{"formula": "HfSnS3", "sg": "Cmc21", "xc": "r2SCAN+rVV10, averaged at 300 K", "avg. mh* [m₀]": 0.83}
{"formula": "hexagonal cesium calcium iodide (CsCaI3)", "sg": "P63/mmc, #194", "xc": "r2SCAN+rVV10, averaged at 300 K", "avg. mh* [m₀]": 1.17}
{"formula": "rhombohedral MgZn2TeO6", "sg": "R3, #146", "xc": "r2SCAN, averaged at 300 K", "avg. mh* [m₀]": 4.07}
{"formula": "orthorhombic bismuth sulfoiodide (BiSI)", "sg": "Pmmn, #59", "xc": "a calculation of effective masses (r2SCAN on HSE06+D3's structure, without spin-orbit coupling)", "avg. mh* [m₀]": 0.53, "conduction-band density of states effective mass [m₀]": 0.95, "lightest principal electron mass [m₀]": 0.07, "maximum directional electron effective mass [m₀]": 2.79, "energy separation to the next conduction band at the CBM [eV]": 0.00, "valence-band DOS effective mass [m₀]": 1.82}
{"formula": "orthorhombic PbIn2Se4", "sg": "Cccm, #66", "xc": "r2SCAN+rVV10, averaged at 300 K", "avg. mh* [m₀]": 1.03}
{"formula": "rhombohedral GaSi2P", "sg": "R3m, #160", "xc": "r2SCAN, averaged at 300 K", "avg. mh* [m₀]": 0.32}
{"formula": "orthorhombic Sc3AsSe2Cl2", "sg": "Immm, #71", "xc": "a calculation of effective masses (r2SCAN on HSE06+D3's structure, without spin-orbit coupling)", "avg. mh* [m₀]": 0.38, "conduction-band density of states effective mass [m₀]": 1.99, "lightest principal electron mass [m₀]": 0.31, "maximum directional electron effective mass [m₀]": 5.63, "energy separation to the next conduction band at the CBM [eV]": 0.26, "valence-band DOS effective mass [m₀]": 0.83}
{"formula": "wolframite-type ScTaO4", "sg": "P2/c", "xc": "r2SCAN, averaged at 300 K", "avg. mh* [m₀]": 3.48}
{"formula": "rhombohedral Li6SrCa2O6", "sg": "R-3, #148", "xc": "r2SCAN, averaged at 300 K", "avg. mh* [m₀]": 1.94}
{"formula": "monoclinic LiYCu4Te4", "sg": "P2/m, #10", "xc": "r2SCAN+rVV10, averaged at 300 K", "avg. mh* [m₀]": 0.38}
{"formula": "cubic Rb2AgSbCl6", "sg": "Fm-3m, #225", "xc": "r2SCAN+rVV10, averaged at 300 K", "avg. mh* [m₀]": 0.40}
{"formula": "Ag2PtBr6", "sg": "P-31m", "xc": "r2SCAN+rVV10, averaged at 300 K", "avg. mh* [m₀]": 0.81}
{"formula": "HfSn2S6", "sg": "P-31m", "xc": "r2SCAN+rVV10, averaged at 300 K", "avg. mh* [m₀]": 0.89}
{"formula": "monoclinic ordered In0.25Ga0.75Se", "sg": "Pm, #6", "xc": "r2SCAN+rVV10, averaged at 300 K", "avg. mh* [m₀]": 0.36}
{"formula": "orthorhombic TlGaO2", "sg": "Ima2, #46", "xc": "r2SCAN, averaged at 300 K", "avg. mh* [m₀]": 1.63}
{"formula": "BaCu2S2", "sg": "I4/mmm", "xc": "r2SCAN+rVV10, without spin-orbit coupling, averaged at 300 K", "avg. mh* [m₀]": 1.41}
{"formula": "trigonal Rb9Tl7V8O28", "sg": "P3m1, #156", "xc": "r2SCAN, averaged at 300 K", "avg. mh* [m₀]": 0.99}
{"formula": "orthorhombic CuHgSCl", "sg": "Pmma, #51", "xc": "r2SCAN+D4, averaged at 300 K", "avg. mh* [m₀]": 1.14}
{"formula": "hexagonal bismuth chloride (BiCl3)", "sg": "P63/m, #176", "xc": "r2SCAN, averaged at 300 K", "avg. mh* [m₀]": 1.84}
{"formula": "2H-tungsten sulfoselenide", "xc": "r2SCAN+D4, averaged at 300 K", "avg. mh* [m₀]": 0.75}
{"formula": "orthorhombic SmCrS3", "sg": "Pnma, #62", "xc": "r2SCAN, averaged at 300 K", "avg. mh* [m₀]": 0.57}
{"formula": "orthorhombic germanium monosulfide", "sg": "Pnma, #62", "xc": "r2SCAN+rVV10, averaged at 300 K", "avg. mh* [m₀]": 1.04, "expt.": "hole mass 1.59 m_e (orthorhombic layered, along b, 77 K, ARPES)"}
{"formula": "trigonal gallium selenide (GaSe)", "sg": "P-3m1, #164", "xc": "r2SCAN+D4, averaged at 300 K", "avg. mh* [m₀]": 0.38, "expt.": "GaSe (phase not stated): hole mass 0.5 m_e (density-of-states, approximate value, p-type, Hall constant)"}
{"formula": "orthorhombic antimony sulfobromide (SbSBr)", "sg": "Pnma, #62", "xc": "r2SCAN+rVV10, averaged at 300 K", "avg. mh* [m₀]": 1.05}